DFT results

- Hg4MgSeTe4 [R3m]: B3LYP computed direct gap Eg,dir 0.266 eV
- Ga2Te5 [I4/m], uniaxial strain ε = -2.4% along [001]: AM05 computed direct gap Eg,dir 0.958 eV [measured: Ga2Te5 (I4/m): smallest direct gap = 1.36 eV (film, optical absorption corrected for scattering)]
- Br3ClKOV [P1], ε_biax = +1.5% in the (001) plane, all other strains zero: HSE06 computed direct gap Eg,dir 2.068 eV
- O2Te [Fdd2], pressure: 10 GPa: rMS-RPBEl computed direct gap Eg,dir 3.903 eV [measured: O2Te (alpha-O2Te (paratellurite), P41212) at ambient pressure: smallest direct gap = 3.79 eV (powder, diffuse reflectance spectroscopy)]
- S2Zr [R-3m], ε_biax = +3% in the (0001) plane, all other strains zero: HSE06+D3(BJ) computed direct gap Eg,dir 2.337 eV
- α-Bi2O3 [P2_1/c], pressure: 15 GPa: r²SCAN computed direct gap Eg,dir 2.603 eV [measured: Bi2O3 (β, tetragonal, P-421c) at ambient pressure: band gap = 2.58 eV]
- N [P63/mmc]: AK13 computed direct gap Eg,dir 8.229 eV [measured: N2 (Pa-3): optical gap = 8.5 eV (film, 6 K, VUV absorption)]
- InGa5Sb6 [R3]: GW (G0W0@r2SCAN) computed direct gap Eg,dir 0.550 eV